NiCd4 [I4/mmm] by DFT (PBEsol) -> electronic density of states near the Fermi level (within about 0.2 eV) 0.468 states/eV per atom
Li2Br3 [R-3c], external pressure of 4 GPa by DFT (PBE) -> electronic density of states near the Fermi level (within about 0.2 eV) 1.035 states/eV per atom
Fe2N3 [P-3m1] by DFT (PBEsol) -> electronic density of states near the Fermi level (within about 0.2 eV) 0.413 states/eV per atom, spin polarization P close to the Fermi level 39.32 %, Voigt–Reuss–Hill shear modulus 137.8 GPa, VRH Young's modulus 347.6 GPa, c11 396.8 GPa, c12 128.7 GPa
AgCu2Sn [P-6m2] by DFT (PBEsol) -> electronic density of states near the Fermi level (within about 0.2 eV) 0.409 states/eV per atom, mean Fermi velocity ⟨vF⟩ 9.533 10⁵ m/s
Ca2Zn3Si [R-3m], lattice fixed to that of Ca2Hg3Si by revPBE -> electronic density of states near the Fermi level (within about 0.2 eV) 0.594 states/eV per atom
Ag2CuSn [P3m1] by r2SCAN meta-GGA -> electronic density of states near the Fermi level (within about 0.2 eV) 0.286 states/eV per atom, mean Fermi velocity ⟨vF⟩ 11.13 10⁵ m/s
ScCd3C [Pm-3m], lattice fixed to that of ScAg3C by SCAN (remark: doubtful) -> electronic density of states near the Fermi level (within about 0.2 eV) 0.321 states/eV per atom
Cd2SeTe [P4/mmm] by PW91 -> electronic density of states near the Fermi level (within about 0.2 eV) 0.307 states/eV per atom, mean Fermi velocity ⟨vF⟩ 4.799 10⁵ m/s
SnC5Si2 [P3m1] by r2SCAN+SOC -> electronic density of states near the Fermi level (within about 0.2 eV) 0.091 states/eV per atom
chromium monoboride (CrB) [Cmcm], +2% uniaxial deformation along [010], cell otherwise fixed by WC -> electronic density of states near the Fermi level (within about 0.2 eV) 0.692 states/eV per atom, mean Fermi velocity ⟨vF⟩ 3.306 10⁵ m/s
Al4Se3Te3 [P2/m], (001)-plane biaxial strain: +0.5% by DFT-LDA -> electronic density of states near the Fermi level (within about 0.2 eV) 0.189 states/eV per atom
RbFeCl3 [P63/mmc] by DFT (PBEsol) -> electronic density of states near the Fermi level (within about 0.2 eV) 0.990 states/eV per atom, spin polarization P close to the Fermi level -100 %, maximum atom-resolved spin moment 3.463 Bohr magnetons [experiment: ordered moment 2 μB (for Fe, 1.6 K, neutron powder diffraction)]
CdGa2As2 [Cmmm] by DFT-LDA (remark: doubtful) -> electronic density of states near the Fermi level (within about 0.2 eV) 0.389 states/eV per atom
SnGeBi2S5 [R3m] by DFT-LDA -> electronic density of states near the Fermi level (within about 0.2 eV) 0.134 states/eV per atom
Cd2Sn2S3Te [P3m1] by optB88-vdW -> electronic density of states near the Fermi level (within about 0.2 eV) 0.064 states/eV per atom
cupric telluride (CuTe), 2D sheet by LDA (VWN) -> electronic density of states near the Fermi level (within about 0.2 eV) 0.320 states/eV per atom